hybrid DFT (HSE06) run on AgBC4P3N in R3m, no. 160 finished: enthalpy of formation = 0.79 eV atom⁻¹
rev-vdW-DF2 run on Hf3PTe3 in P21/m (remark: doubtful: it includes the strain energy of another functional's geometry) finished: enthalpy of formation = -0.95 eV atom⁻¹
DFT (PBEsol) run on Mn2Co4PdPtNi8 in I-42m finished: enthalpy of formation = 0.00 eV atom⁻¹
DFT (PBEsol) run on Ti2Cr2AlC3 MAX phase finished: enthalpy of formation = -0.57 eV atom⁻¹
PET-OMat-S (machine-learned potential) run on Sc3Ni3Li2ZnAl3 in Imm2, no. 44 finished: enthalpy of formation = -0.47 eV atom⁻¹
DFT (LDA) run on HfVO4 in I41md (remark: doubtful: it includes the strain energy of another functional's geometry) finished: enthalpy of formation = -3.23 eV atom⁻¹
DFT (LDA) run on V2Al3 in P4132, no. 213 (remark: doubtful: it includes the strain energy of another functional's geometry) finished: enthalpy of formation = -0.13 eV atom⁻¹
PET-OMat-S (machine-learned potential) run on MnNiS4 in Imma, no. 74 (remark: not the ground state) finished: enthalpy of formation = -0.39 eV atom⁻¹
r²SCAN+D3(BJ) run on Al4GaN3As2 in P1 (remark: doubtful: it includes the strain energy of another functional's geometry) finished: enthalpy of formation = -0.82 eV atom⁻¹
r²SCAN+rVV10 run on Sr2SnI6 in C2/m, no. 12, 2D form, 1-layer slab (remark: doubtful: it includes the strain energy of another functional's geometry) finished: enthalpy of formation = -1.66 eV atom⁻¹
DFT (r2SCAN) run on LaPtPdGa2 in P4/nmm, no. 129 finished: enthalpy of formation = -1.00 eV atom⁻¹
PET-OMat-S (machine-learned potential) run on FeCoPt4Ni4 in P4mm, no. 99 finished: enthalpy of formation = -0.09 eV atom⁻¹
MACE-MPA-0+D3(BJ) (machine-learned potential) run on Na3Sr3As2Sb in P-62m, no. 189 finished: enthalpy of formation = -0.90 eV atom⁻¹
DFT (PBEsol) run on Ta4GaTe4S4 in F-43m, no. 216 finished: enthalpy of formation = -0.73 eV atom⁻¹
DFT (PBEsol) run on RhCo4 in P-6m2 finished: enthalpy of formation = 0.06 eV atom⁻¹
AM05 run on W2MoCo3 in Pmm2 (remark: doubtful: it includes the strain energy of another functional's geometry) finished: enthalpy of formation = 0.12 eV atom⁻¹
BEEF-vdW run on IrSi in P21/c, no. 14 (remark: doubtful: it includes the strain energy of another functional's geometry) finished: enthalpy of formation = -0.61 eV atom⁻¹; vs expt.: IrSi (Pnma): formation enthalpy = -0.6612 eV/atom (powder, high-temperature mixing calorimetry)
DFT (PBEsol) run on La2ZnPtO6 in R-3, no. 148 finished: enthalpy of formation = -2.27 eV atom⁻¹
MS2 run on TiTa2V3C3 in P3m1 finished: enthalpy of formation = -0.50 eV atom⁻¹
PBEsol+D3(BJ) run on As2PS6 in P-31m, no. 162 finished: enthalpy of formation = -0.23 eV atom⁻¹
DFT (LDA) run on RhCo2 in P4/nmm (remark: doubtful: it includes the strain energy of another functional's geometry) finished: enthalpy of formation = 0.09 eV atom⁻¹
DFT (PBEsol) run on DyCo2Ge2 in I4/mmm, no. 139 finished: enthalpy of formation = -0.67 eV atom⁻¹
DFT (r2SCAN) run on Hf3NbAg4Ge8 in I4mm finished: enthalpy of formation = -0.25 eV atom⁻¹
DFT (r2SCAN) run on Ca2LaInSe4 in P2/m, no. 10 finished: enthalpy of formation = -1.87 eV atom⁻¹